Calculated properties

Task: estimate the r2SCANh result for CsNaMoO4 (Pc).
Answer: calculated bandgap 6.10 eV

Q: What does hybrid DFT (HSE06) give for Zr2ThS4 (P2/m)?
A: The calculated bandgap is 0.00 eV.

Task: estimate the hybrid DFT (HSE06) result for Ag2BaGeS4 (I-42m).
Answer: calculated bandgap 1.67 eV
In the lab, it shows a band gap of 2.12 eV (tetragonal).

Q: What does hybrid DFT (HSE06) give for tetragonal indium monotelluride?
A: The calculated bandgap is 0.35 eV.
When it is measured, the band gap is 0.4 eV (tetragonal TlSe-type, 77 K, scanning tunnelling spectroscopy).

Task: estimate the r2SCAN+rVV10 result for Gd2Cu4GeSi3 (P4/mmm).
Answer: calculated bandgap 0.00 eV

Q: What does hybrid DFT (HSE06) give for monoclinic gallium sesquisulfide?
A: The calculated bandgap is 2.95 eV.
When it is measured, the band gap is 3.05 eV (monoclinic, single crystal, 300 K, thermoreflectance).

Q: What does hybrid DFT (HSE06) give for silver trifluoride (AgF3) (R-3c)?
A: The calculated bandgap is 2.16 eV.

Q: What does hybrid DFT (HSE06) give for SnLa2Te4 (I-42d)?
A: The calculated bandgap is 1.50 eV.

Q: What does hybrid DFT (HSE06) give for Hg2ThF6 (Ibam)?
A: The calculated bandgap is 3.56 eV.

Task: estimate the hybrid DFT (HSE06) result for RbLiN2O6 (P1).
Answer: calculated bandgap 5.11 eV

Task: estimate the hybrid DFT (HSE06) result for TaCuK2Se4 (Fddd).
Answer: calculated bandgap 2.92 eV

Task: estimate the DFT (r2SCAN) result for Ti2CsOTe2 (P4/mmm).
Answer: calculated bandgap 0.00 eV

Task: estimate the hybrid DFT (HSE06) result for Tl2SeS (Fmmm).
Answer: calculated bandgap 0.69 eV

Task: estimate the DFT (PBE) result for PbIF (P4/nmm).
Answer: calculated bandgap 2.30 eV

Task: estimate the hybrid DFT (HSE06) result for TaBaLiS4 (I-4).
Answer: calculated bandgap 3.10 eV

Task: estimate the DD-r2SCANH with spin-orbit coupling result for BiBa2NaH2 (Pnma).
Answer: calculated bandgap 1.80 eV

Task: estimate the hybrid DFT (HSE06) result for KSbF6 (Ccce).
Answer: calculated bandgap 7.77 eV

Q: What does DFT (PBE) give for Mg4CsSb3 (P4/mmm)?
A: The calculated bandgap is 1.01 eV.

Q: What does DFT (r2SCAN) give for Mn3NiLi2O8 (R-3m)?
A: The calculated bandgap is 0.76 eV.

Task: estimate the DFT (r2SCAN) result for NpRb2O4 (I4/mmm).
Answer: calculated bandgap 1.67 eV

Q: What does DFT (r2SCAN) give for CoK2O2 (P212121)?
A: The calculated bandgap is 1.55 eV.

Task: estimate the hybrid DFT (HSE06) result for CrSrHO2 (P4/mmm).
Answer: calculated bandgap 2.69 eV

Task: estimate the hybrid DFT (HSE06) result for TaAlLi2O5 (P4/nmm).
Answer: calculated bandgap 5.92 eV

Task: estimate the hybrid DFT (HSE06) result for chalcostibite copper antimony disulfide (Pnma).
Answer: calculated bandgap 1.62 eV
When it is measured, the band gap is 1.5 eV.

Q: What does HSEsol give for HgLiRbCl4 (I-4)?
A: The calculated bandgap is 4.06 eV.

Q: What does hybrid DFT (HSE06) give for Y4AsP3 (C2/m)?
A: The calculated bandgap is 0.00 eV.

Q: What does hybrid DFT (HSE06) give for AuCs2SbCl6 (Fm-3m)?
A: The calculated bandgap is 0.91 eV.

Task: estimate the DFT (r2SCAN) result for Fe3GeTe (P-6m2).
Answer: calculated bandgap 0.00 eV

Task: estimate the DFT (r2SCAN) result for NiIrZnGa (R3m).
Answer: calculated bandgap 0.00 eV

Task: estimate the r2SCAN+U result for potassium pentavanadate (K3V5O14) (P31m).
Answer: calculated bandgap 2.51 eV

Q: What does r2SCANh give for MgCd2TeO6 (R3)?
A: The calculated bandgap is 3.00 eV.

Q: What does hybrid DFT (HSE06) give for CdInGaTe4 (I-4)?
A: The calculated bandgap is 1.33 eV.